DFT results

When FeB-type hafnium monosilicide ((001) in-plane biaxial strain of -3%, no out-of-plane cell relaxation) is calculated with rev-vdW-DF2, the DOS within ~0.2 eV of EF is 0.232 states/eV per atom. We ran rev-vdW-DF2 on ordered FeS0.5Se0.5 [P4/nmm] (biaxial ε∥ = -1.5%, (001) plane) (remark: doubtful) and found that its DOS within ~0.2 eV of EF is 0.673 states/eV per atom, its E(ε) − E(0) is 5.113 meV per atom and its direction-averaged in-plane stress σip (positive for tension) is -2.924 GPa. When CuGeSb2S5 [P3m1] (biaxial ε∥ = +1%, (0001) plane) is calculated with rev-vdW-DF2, the DOS within ~0.2 eV of EF is 0.477 states/eV per atom, the E(ε) − E(0) is 1.314 meV per atom and the direction-averaged in-plane stress σip (positive for tension) is 1.036 GPa. We ran DFT-PBE on PbSnBi2 intermetallic [P3m1] ((0001) in-plane biaxial strain of +1.5%, no out-of-plane cell relaxation) and found that its DOS within ~0.2 eV of EF is 0.286 states/eV per atom, its E(ε) − E(0) is 2.078 meV per atom and its direction-averaged in-plane stress σip (positive for tension) is 0.565 GPa. When CuNiSn [I4/mmm] (on the lattice of CuAuSn) is calculated with DFT-r2SCAN, the DOS within ~0.2 eV of EF is 0.688 states/eV per atom. We ran DFT (LDA) on strontium calcium tungsten sulfide (SrCaW2S6) [P4/mmm] (remark: doubtful) and found that its DOS within ~0.2 eV of EF is 0.323 states/eV per atom. We ran DFT-r2SCAN on tantalum hafnium nitride (Ta3Hf2N5) [Amm2] and found that its DOS within ~0.2 eV of EF is 0.464 states/eV per atom. We ran WC on RuNiCuAl [P4mm] and found that its DOS within ~0.2 eV of EF is 0.990 states/eV per atom and its mean carrier speed at the Fermi energy is 2.594 10⁵ m/s. When AgZr2 intermetallic [I4/mmm] is calculated with DFT-PBE, the DOS within ~0.2 eV of EF is 0.644 states/eV per atom, the mean carrier speed at the Fermi energy is 3.937 10⁵ m/s and the total energy with respect to the Cmmm structure is -163.0 meV per atom. We ran DFT-PBEsol on O'3-sodium nickel oxide [C2/m] (biaxial ε∥ = -1.2%, (001) plane) and found that its DOS within ~0.2 eV of EF is 0.249 states/eV per atom, its mean carrier speed at the Fermi energy is 1.396 10⁵ m/s, its spin polarization near the Fermi level is 88.90 %, its maximum atom-resolved spin moment is 0.700 μ_B, its E(ε) − E(0) is 2.834 meV per atom and its direction-averaged in-plane stress σip (positive for tension) is -3.667 GPa. When unstrained NaNiO2 (monoclinic Jahn-Teller distorted layered structure, C2/m) is measured, the ordered moment is 1 μB (powder, for Ni, neutron diffraction). We ran DFT (LDA) on barium zinc vanadium oxide (BaZnVO4) [I4mm] (under an applied pressure of 5 GPa) and found that its DOS within ~0.2 eV of EF is 0.386 states/eV per atom. When gold tin antimonide (AuSn8Sb) [C222] (biaxial ε∥ = -1.6%, (001) plane) is calculated with DFT-r2SCAN (remark: doubtful: the k-mesh, or the interpolation on it, may be too coarse), the DOS within ~0.2 eV of EF is 0.474 states/eV per atom.